Simulation summary

PBE predicts that α-Ti<sub>3</sub>C<sub>2</sub>Si has a volume of 12.1 Å³ per atom. Experimentally, it has a volume of 11.96 Å³/atom (diffraction).
GLLB-SC predicts that a sheet of ZrSnS4 (+3% uniaxial strain in its plane, at right angles to a shortest lattice vector, other dimensions held) has a calculated minimum direct energy gap of 1.764 eV.